Simulation summary

## tetragonal Ag₅Al intermetallic (P4/mmm, #123)
GGA-PBEsol results
D(E) averaged from about 0.2 eV below to about 0.2 eV above EF: 0.287 states/eV per atom

## TiMo2SiC2 (P63/mmc)
r2SCAN+SOC results
average volume per atom: 11.7 A^3/atom

## cubic cadmium zinc scandium oxide CdZnSc₄O₈ (F-43m, #216)
PET-OMAD-S (machine-learned potential) results
remark: without LO-TO splitting
highest-frequency Γ mode without LO–TO splitting: 636 1/cm

## rhombohedral lanthanum zirconium nitride LaZrN₂ (R-3m, #166)
HSE results
D(E) averaged from about 0.2 eV below to about 0.2 eV above EF: 0.225 states/eV per atom
mean Fermi velocity ⟨vF⟩: 8.393 10⁵ m/s

## monoclinic iodine (P2/c, #13)
rVV10 results
remark: without LO-TO splitting
highest-frequency Γ mode without LO–TO splitting: 140 1/cm
measured: I (Cmce): highest zone-centre phonon 189.3 cm⁻¹ (Raman spectroscopy)

## triclinic HHgCl₃ (P-1, #2), at 1.5 GPa
rVV10 results
remark: without LO-TO splitting
highest-frequency Γ mode without LO–TO splitting: 2472 1/cm

## tetragonal scandium indium nitride ScInN₂ (P-4m2, #115), +0.75% uniaxial strain along [001]
GGA-PBEsol results
calculated minimum vertical band gap: 1.911 eV

## tetragonal cesium potassium mercury selenide CsKHgSe₂ (I-4m2, #119)
r²SCAN results
average volume per atom: 34.7 A^3/atom

## orthorhombic barium strontium oxide BaSrO₄ (Cmmm, #65)
DFT-LDA results
ΔHf: -2.22 eV atom⁻¹

## cubic magnesium silicide (Fm-3m, #225), +1.5% shear strain between [001] and [110]
WC results
remark: doubtful: the gap is so narrow that the bands may be crossed or inverted
calculated bandgap energy: 0.07 eV
measured: unstrained Mg2Si (Fm-3m): band gap 0.77 eV (extrapolated to 0 K)

## orthorhombic LaNi₃Zn₂ intermetallic (Cmmm, #65)
GGA-PBEsol results
average volume per atom: 14.9 A^3/atom

## trigonal cadmium mercury zinc sulfide CdHg₃Zn₂S₆ (P3m1, #156)
r²SCAN results
average volume per atom: 23.6 A^3/atom